Formula	Symmetry	System	experiment	Method	Remark	Result
Bi7SbTe12	R3m	-	-	LDA	-	enthalpy of formation -0.21 eV per atom
rock-salt ScS	Fm-3m	(110) surface, 7.3 Å film	-	r2SCAN+rVV10	doubtful: it includes the strain energy of another functional's geometry	γ_surf 1.29 J/m^2
InAl5N6	Cm	Sn substituting for Al (site 5 of 5), 1 in 15	-	r²SCAN	-	calculated largest E_g near the Fermi energy 2.530 eV; calculated energy of the lowest unoccupied state relative to the highest occupied state 0.000 eV
InGaN₂	No. 31	S_N defect (next to 3 Ga and 1 In), 6.25% S	In0.5Ga0.5N (alloy, wurtzite, P63mc): band gap 1.75 eV (film, 295 K, optical absorption)	PBEsol+D3	-	calculated largest E_g near the Fermi energy 0.262 eV; calculated energy of the lowest unoccupied state relative to the highest occupied state 0.000 eV
Hf₂CN	No. 164	Bi_Hf defect, 1 in 18	-	MACE-MPA-0 (machine-learned potential)	-	ΔE_sub 6.80 eV
hcp nickel	-	(0001) face, 8.0 Å film	-	LDA	-	near-Fermi-level density of states (DOS, window half-width ≈ 0.2 eV) 1.979 states/eV per atom; spin polarization around the Fermi energy -81.37 %; largest local magnetic moment (spin contribution) 0.622 Bohr magnetons
tetragonal IrV	-	-	-	r²SCAN	-	near-Fermi-level density of states (DOS, window half-width ≈ 0.2 eV) 1.014 states/eV per atom; average Fermi velocity 4.704 10⁵ m/s
SnSi₃C₄	No. 156	neutral V_Sn defect, 32-atom cell, from the pure elements	-	LDA	doubtful: it includes the strain energy of another functional's geometry	formation enthalpy 4.99 eV
Ca₂Si₂As₃Br₃	No. 8	(010) face, 8.2 Å film	-	PBEsol	-	avg. NN distance r_NN 2.475 Å; film thickness (nucleus to nucleus) 9.186 Å; shortest nearest-neighbor distance 2.163 Å
vanadium disilicide	No. 70	(001) face, 8.3 Å film	bulk VSi2 (P6222): band gap 0 eV (a metal, no gap)	LDA	-	calculated energy gap 0.00 eV
rock-salt AgCl	Fm-3m	(001) surface, 5.4 Å film	-	LDA	doubtful: it includes the strain energy of another functional's geometry	γ_surf 0.32 J/m^2
HfTiO4	C2/m	(001) surface, 14.5 Å film	-	PBE+U	doubtful: it includes the strain energy of another functional's geometry	γ_surf 0.89 J/m^2
AlB2-type TiB2	P6/mmm	neutral Ti vacancy, 24-atom cell, B-rich	-	PBEsol	-	formation enthalpy 2.56 eV
monoclinic hafnium oxide	No. 14	(001) face, 5.3 Å film	HfO2 (phase not stated): electron affinity 2.7 eV	HSE06@PBE	-	electron affinity χ 2.28 eV
ZnScGaO4	Imma	-	-	MACE-MPA-0+D3(BJ) (machine-learned potential)	-	V/N 11.4 Å³ per atom
Ti₂Pd₃	No. 63	(001) face, 9.3 Å film	-	r²SCAN	doubtful: it includes the strain energy of another functional's geometry	γ_surf 1.68 J/m^2
InGa₅As₆	No. 156	Ge_Ga defect (site 2 of 5), 1 in 20	-	PET-OMat-S+D3(BJ) (machine-learned potential)	-	ΔE_sub 0.97 eV
RhCo	No. 187	(11-20) face, 3.9 Å film	-	PBEsol	-	work function φ 4.56 eV
BaNbMnAs₂	No. 119	(100) face, 8.0 Å film	-	PBE	-	largest local magnetic moment (spin contribution) 3.653 Bohr magnetons
lanthanum yttrium oxide	No. 11	(010) face, 5.7 Å film	-	PBE0@PBE	-	calculated minimum direct band gap 4.785 eV
rocksalt magnesium selenide	No. 225	(110) face, 3.9 Å film	-	HSE06@PBE	-	electron affinity χ 3.34 eV
monoclinic silver telluride	-	(010) face, 6.6 Å film	-	revPBE	-	electron affinity χ 4.05 eV
SnGe₃	No. 156	P_Ge defect (site 3 of 9), 1 in 27	-	WC	doubtful: it includes the strain energy of another functional's geometry	ΔE_sub 0.61 eV
Ga₂Al₃P₄As	No. 8	(010) face, 5.8 Å film	-	revPBE	-	calculated minimum direct band gap 0.643 eV